{"compound": "HfTiNb4", "space_group": "Amm2", "system": "1 + 1 superlattice", "method": "hybrid DFT (HSE06)", "atomic volume [Å3/atom]": 18.5}
{"compound": "BiGaBa", "space_group": "P3m1", "method": "DFT-PBEsol", "atomic volume [Å3/atom]": 32.7}
{"compound": "AgCuPd4Fe2", "space_group": "P4/mmm", "system": "superlattice with 1/1 periodicity", "method": "DFT-PBEsol", "atomic volume [Å3/atom]": 13.7}
{"compound": "Co2YGe", "space_group": "Cmcm", "method": "SevenNet-0 (machine-learned potential)", "atomic volume [Å3/atom]": 16.2}
{"compound": "Zr2Mg", "space_group": "R-3m", "method": "DFT (r2SCAN)", "atomic volume [Å3/atom]": 23.5}
{"compound": "In3Al3Os2Hf4", "space_group": "P-3m1", "system": "superlattice with 2/2 periodicity", "method": "r2SCAN+SOC", "atomic volume [Å3/atom]": 18.3}
{"compound": "GeSiC", "space_group": "I-4m2", "method": "vdW-DF2", "atomic volume [Å3/atom]": 15.2}
{"compound": "HfTe2", "space_group": "P63mc", "method": "SOGGA", "atomic volume [Å3/atom]": 28.3}
{"compound": "RhPtCa2Si2", "space_group": "P-4m2", "system": "superlattice with 1/1 periodicity", "method": "DFT (r2SCAN)", "atomic volume [Å3/atom]": 19.8}
{"compound": "AlGaTe3", "space_group": "Imm2", "system": "1 + 1 superlattice", "method": "DFT-PBEsol", "atomic volume [Å3/atom]": 34.5}
{"compound": "ZrHf2N", "space_group": "Cmmm", "method": "HISS", "atomic volume [Å3/atom]": 17.6}
{"compound": "η-Sn4Au", "space_group": "Ccce", "expt.": "Sn4Au (Aea2): volume 24.84 Å³/atom (diffraction)", "method": "DFT-PBEsol", "atomic volume [Å3/atom]": 24.9}